## sphalerite (zinc sulfide), -0.8% [110] uniaxial strain
r²SCAN results
volume: 19.3 Å³ per atom
experiment: unstrained ZnS (F-43m): volume = 19.84 Å³/atom (diffraction)